Computed values

rock-salt AgI
functional: PET-OMat-S (machine-learned potential)
volume: 29.0 Å³/atom
experimental value: AgI (P6mm): volume = 34.45 Å³/atom (diffraction)

GaAlP2 [P-4m2], (100) in-plane biaxial strain of -1.6%
functional: PET-OMat-S (machine-learned potential)
energy difference ΔE with respect to the unstrained lattice: 5.745 meV atom⁻¹
average in-plane stress (tensile positive): -2.780 GPa

Sr2MgReS6 [Fm-3m], started as Fm-3m
functional: PBEsol
formation energy from the elements: -1.04 eV/atom

Ga2TeSe [P-6m2], under 1 GPa pressure
functional: PBE+D3(BJ)
relative change in volume ΔV/V_0: -3.187 %

Sc2O3 [R3m], +1% uniaxial strain along [1-100]
functional: PBEsol
energy difference ΔE with respect to the unstrained lattice: 0.491 meV atom⁻¹
uniaxial tensile stress (negative in compression): 1.342 GPa

In4Ga2SbAs5 [C2]
functional: PBEsol
Sb-site bond length averaged over the 4 nearest neighbours: 2.700 Å

HfZr2SiO8 [Pm]
functional: PBEsol
formation energy from the elements: -3.25 eV/atom

LaAg [Pm-3m]
functional: vdW-DF-C09
formation energy from the elements: -0.16 eV/atom